According to GFN1-xTB (tight binding), tetragonal platinum(II) sulfide (biaxially strained by +1% in the (001) plane) (remark: doubtful: it relaxed to a cell whose proportions differ from the given one's by over 8%) has an average volume per atom of 18.8 Å^3/atom. As measured, unstrained PtS (P42/mmc) has a volume of 18.36 Å³/atom (diffraction).

According to PET-OMat-S (machine-learned potential), indium nitride (under uniaxial strain of +1.5% in the [0001] direction) has a strain-induced change in total energy of 1.730 meV per atom and an applied uniaxial stress (σ > 0 for tension) of 2.433 GPa.

At the DFT-PBE level, TaNbC2 (P-6m2) (-0.8% biaxial strain in the (0001) plane) shows an average volume per atom of 11.5 Å^3/atom.

According to vdW-DF-cx, zinc-blende tin antimonide (remark: doubtful) has a relative total energy (P6/mmm phase taken as zero) of 243.4 meV per atom.

According to DFT-PBE, rhombohedral magnesium zinc oxide Mg6ZnO7 (R-3m) (under uniaxial strain of -0.8% in the [0001] direction) has an average volume per atom of 9.6 Å^3/atom.

At the DFT-PBE level, PbSb2O6 (P-31m) (at 4.5 GPa) shows a theoretical VBM–CBM gap of 1.87 eV. Experimentally, PbSb2O6 (P-31m) has an optical gap of 3.54 eV (taking the edge as indirect, at an unstated temperature, by diffuse reflectance, on a powder).

At the DFT-PBEsol level, cubic potassium hexabromoselenate (Fm-3m) (biaxially strained by +1.5% in the (001) plane) shows a mass density of 3.765 g/cm3, an average nearest-neighbor distance ⟨dNN⟩ of 2.809 Å, a d_min(K–first shell) of 3.657 Å, a distance from K to its farthest first-shell neighbor of 3.714 Å and a strain perpendicular to the (001) plane of -1.681 %.

According to PET-OMat-S (machine-learned potential), In2Al2GaN5 (C2) (remark: without LO-TO splitting) has a maximum zone-center phonon frequency (no LO-TO splitting) of 684 cm^-1.

According to DFT (LDA), monoclinic SnSi3O8 (C2/m) has an average electron effective mass of 0.40 mₑ.

At the DFT-PBE level, orthorhombic zirconium tantalum silicide ZrTa2Si6 (C222) shows an electronic density of states near the Fermi level (within about 0.2 eV) of 0.228 states/eV per atom.

According to PBE+D3(BJ), trigonal vanadium platinum selenide VPtSe4 (P-3m1) has an E_f of -0.48 eV atom⁻¹.

At the DFT-PBEsol level, tetragonal lanthanum zinc titanate (P4/mmm) shows an electronic density of states near the Fermi level (within about 0.2 eV) of 0.050 states/eV per atom.

At the DFT-PBEsol level, monoclinic AlGa3Sb3As (Cm) shows an E_f of -0.16 eV atom⁻¹.

According to r2SCAN+D4, MgAl2O4 (Imma) (+2.4% biaxial strain in the (010) plane) has a strain-induced change in total energy of 15.04 meV per atom and a ⟨σ∥⟩ (tension positive) of 10.57 GPa.

At the DFT-PBEsol level, an atomically thin sheet of tin monosulfide (uniaxial strain of +3.2% parallel to the shortest primitive vector, no Poisson relaxation) (remark: doubtful: the k-points may have missed a band edge, or a crossing of bands) shows an electron affinity χ of 3.40 eV.

At the PBE+U level, cubic strontium iron titanium oxide SrFe3Ti4O12 (Im-3) shows a magnetization M of 0.60 Bohr magnetons per atom.

According to DFT-PBE, trigonal indium aluminum nitride In5AlN6 (P3m1) has an average volume per atom of 15.2 Å^3/atom.

According to GW (G₀W₀@PBE), cubic cesium silver aluminum fluoride Cs2AgAlF6 (Fm-3m) has a theoretical VBM–CBM gap of 6.85 eV.

According to DFT-PBEsol, M'-yttrium tantalate (P2/c) (biaxially strained by +1.2% in the (001) plane) has a distance from Y to its farthest first-shell neighbor of 2.553 Å and a strain perpendicular to the (001) plane of -0.794 %.

According to PET-OMAD-S (machine-learned potential), orthorhombic titanium tantalum germanide TiTaGe4 (F222) has an average volume per atom of 15.6 Å^3/atom.

According to DFT-PBEsol, an atomically thin sheet of tungsten molybdenum oxide WMoO6 (in-plane εxx = εyy = -0.75%) has a strain-induced change in total energy of 1.940 meV per atom and an avg. in-plane σ2D (tension > 0) of -1.743 N/m.

According to DFT (LDA), tetragonal Au5HCl4 (I4/mmm) (remark: doubtful: it relaxed to a cell whose proportions differ from the given one's by over 8%) has an E_f of -0.08 eV atom⁻¹.

At the DFT-r2SCAN level, orthorhombic hafnium zirconium titanium sulfide Hf2ZrTiS8 (Pmm2) (external pressure of 4.5 GPa) shows an average electron effective mass of 0.22 mₑ.

At the PBE0 level, monoclinic titanium tin oxide Ti2SnO6 (C2) (+2% biaxial strain parallel to (001), zero out-of-plane strain) shows a theoretical minimum direct band gap of 6.062 eV.

At the DFT-PBE level, an atomically thin sheet of aluminum indium gallium selenide AlIn4GaSe6 (remark: doubtful) shows an E_vac − E_VBM of 5.82 eV.

At the GLLB-SC level, orthorhombic copper aluminum fluoride CuAlF4 (Cmmm) shows a theoretical VBM–CBM gap of 3.60 eV.

According to SevenNet-0 (machine-learned potential), monoclinic zinc indium tin nitride ZnIn4SnN6 (Cm) has an average volume per atom of 15.4 Å^3/atom.

At the DFT-PBEsol level, tetragonal lithium cobalt manganese oxide Li2CoMnO4 (I-4m2) shows an average volume per atom of 8.1 Å^3/atom.

According to PBE+D3(BJ), trigonal Hf3S2Se3Te (P3m1) (biaxially strained by -1.2% in the (0001) plane) has an electronic density of states near the Fermi level (within about 0.2 eV) of 0.179 states/eV per atom, a strain-induced change in total energy of 3.161 meV per atom and a ⟨σ∥⟩ (tension positive) of -1.781 GPa.

At the AM05 level, tetragonal HZO (P-4m2) (biaxially strained by -1.2% in the (100) plane) shows a theoretical VBM–CBM gap of 4.09 eV.

According to DFT-PBEsol, tetragonal iridium palladium aluminum arsenide Ir2Pd2AlAs (P4mm) has an E_f of -0.30 eV atom⁻¹.

According to DFT-PBEsol, Li2TaNbO6 (R-3) (+2% biaxial strain in the (0001) plane) has a unit cell dimension a of 5.265 Å, a lattice parameter c of 13.53 Å, a mass density of 5.886 g/cm3, an average nearest-neighbor distance ⟨dNN⟩ of 1.999 Å, a d_min(Ta–first shell) of 1.988 Å and a distance from Ta to its farthest first-shell neighbor of 1.988 Å.